Computed values

compound & space group & theory & remark & result & experiment \\
\hline
Ta2NbGe2 & P4/mbm & r²SCAN & - & enthalpy of formation -0.4 eV per atom & - \\
hexagonal titanium niobium gallium carbide (TiNbGaC) & P6$_{3}$mc & SG4 & - & average DOS within approximately ±0.2 eV of the Fermi level 0.293 states/eV per atom & - \\
monoclinic strontium manganese palladium oxide (Sr$_{4}$MnPdO$_{6}$) & C2/m & HSE06 & - & net spin moment 0.4 Bohr magnetons per atom & - \\
tetragonal barium strontium magnesium oxide (Ba$_{2}$SrMgO) & P4/mmm & SevenNet-0 (machine-learned potential) & doubtful: the cell and its end members may not have kept one structure & formation energy referenced to the Pm$\bar{3}$m phases of Ba$_{3}$MgO and Sr$_{3}$MgO -3.711 meV/atom & - \\
monoclinic ordered Sr$_{0.75}$Ca$_{0.25}$Ge & Cm & r²SCAN & - & average DOS within approximately ±0.4 eV of the Fermi level 0.357 states/eV per atom; ω$_{max}$(Γ) of the simulation cell 196.3 cm⁻¹; formation energy referenced to the Cmcm phases of SrGe and CaGe 10.48 meV/atom & - \\
In5GaAs3Bi3 & P3m1 & BEEF-vdW & - & average DOS within approximately ±0.4 eV of the Fermi level 0.130 states/eV per atom & - \\
trigonal Zr$_{2}$Nb$_{2}$CN & P3m1 & PBEsol & without LO-TO splitting & ω$_{max}$(Γ) 594 cm⁻¹ & - \\
trigonal B$_{2}$Al$_{4}$AsSb$_{5}$ & P3m1 & r²SCAN & - & lowest q = 0 optical phonon frequency ν$_{opt}$ (minus sign if imaginary) 35.71 cm⁻¹ & - \\
cubic YbPdAg$_{4}$ intermetallic & F$\bar{4}$3m & r²SCAN & - & V/N 19 Å³ per atom & - \\
rhombohedral nickel vanadium fluoride (NiVF$_{6}$) & R$\bar{3}$ & PBEsol & not the ground state & net spin moment 0.4 Bohr magnetons per atom & - \\
trigonal Sn$_{2}$ZrS$_{2}$Se$_{4}$ & P$\bar{3}$m1 & HSE06 & - & calculated E$_{g}$ (direct) 1.586 eV & - \\
orthorhombic S & Cmme & rVV10 & doubtful: it relaxed to a cell whose proportions differ from the given one's by over 8% & V/N 25 Å³ per atom & S (Fddd): volume = 25.32 Å³/atom (diffraction) \\
triclinic ZnTlAlSeS$_{2}$Te & P1 & r²SCAN & - & electron effective mass 0.22 m_e & - \\
orthorhombic RhCu$_{3}$ intermetallic & Pmm2 & AM05 & doubtful & mean Fermi velocity ⟨v$_{F}$⟩ 3.525 10⁵ m/s & - \\
orthorhombic yttrium gallium nitride (YGa$_{3}$N$_{4}$) & Pmm2 & TPSSh & - & calculated E$_{g}$ (direct) 2.392 eV & - \\
tetragonal zinc indium aluminum sulfide (ZnInAlS$_{4}$) & I$\bar{4}$ & r2SCAN+rVV10 & - & V/N 22 Å³ per atom & - \\